Calculated properties

Calculations on CrPS4 in C2/m with rVV10 yield a calculated largest eigenvalue gap in the neighborhood of the Fermi level of 0.595 eV and a calculated E_gap (HOMO-LUMO) of 0.595 eV. Experiment gives it an optical gap of 1.4 eV (optical absorption edge).
Calculations on Se_{Cl} in antiperovskite Na3OCl (1 in 8) with PW91 yield a calculated largest eigenvalue gap in the neighborhood of the Fermi level of 2.271 eV and a calculated E_gap (HOMO-LUMO) of 0.000 eV.
Calculations on a neutral Sc-on-Ga antisite (site 2 of 2) in InGa5Sc2N8 in P-42m (32-atom cell) with HSE06 yield a calculated largest eigenvalue gap in the neighborhood of the Fermi level of 3.286 eV and a calculated E_gap (HOMO-LUMO) of 3.286 eV.
Calculations on Zn2GaAl3O8 in P1 with HSE06@PBE yield a calculated largest eigenvalue gap in the neighborhood of the Fermi level of 4.286 eV and a calculated E_gap (HOMO-LUMO) of 4.286 eV.
Calculations on Zr substituting for Y in elpasolite Cs2NaYF6 in Fm-3m (1 in 4) with r²SCAN yield a calculated largest eigenvalue gap in the neighborhood of the Fermi level of 7.357 eV and a calculated E_gap (HOMO-LUMO) of 0.000 eV.
With HSE06, we obtain for H_{i}[0] in InAl2As2Sb in Imm2 (30-atom cell) a calculated largest eigenvalue gap in the neighborhood of the Fermi level of 0.990 eV and a maximum atom-resolved spin moment of 0.040 μ_B.
With PBE, we obtain for V_{In}[0] (site 2 of 2) in Sc4In3N7 in C2/m (28-atom cell) (remark: doubtful: the moment doesn't fit the electron count, so bands are partly filled on this k-mesh) a calculated largest eigenvalue gap in the neighborhood of the Fermi level of 1.569 eV and a calculated E_gap (HOMO-LUMO) of 0.000 eV.
Calculations on TlI in Cmcm with optB88-vdW yield a calculated largest eigenvalue gap in the neighborhood of the Fermi level of 2.175 eV and a calculated E_gap (HOMO-LUMO) of 2.175 eV. In the lab, it shows a band gap of 2.87 eV (single crystal, 2 K, polarised reflectance).
With r²SCAN, we obtain for Na_{Ca} in CaLa2S4 in I-42d (1 in 4) a calculated largest eigenvalue gap in the neighborhood of the Fermi level of 2.597 eV and a calculated E_gap (HOMO-LUMO) of 0.000 eV. When undoped CaLa2S4 (Th3P4 type, I-43d) is measured, the band gap is 2.7 eV (powder).
Calculations on Si_{C}[0] in 2H-SiC (under -0.75% of biaxial strain in the (0001) plane, 36-atom cell) with HSE06@PBE yield a calculated largest eigenvalue gap in the neighborhood of the Fermi level of 2.279 eV and a calculated E_gap (HOMO-LUMO) of 2.279 eV. As measured, undoped SiC (2H, P63mc) has a band gap of 3.2 eV.
Calculations on Hg_{Al} (site 2 of 3) in InAl3O6 in R3 (1 in 12) with r²SCAN yield a calculated largest eigenvalue gap in the neighborhood of the Fermi level of 3.126 eV and a calculated E_gap (HOMO-LUMO) of 0.000 eV.
With LDA+U, we obtain for a neutral O vacancy in AgReO4 in I41/a (24-atom cell) a calculated largest eigenvalue gap in the neighborhood of the Fermi level of 1.438 eV and a calculated E_gap (HOMO-LUMO) of 1.438 eV.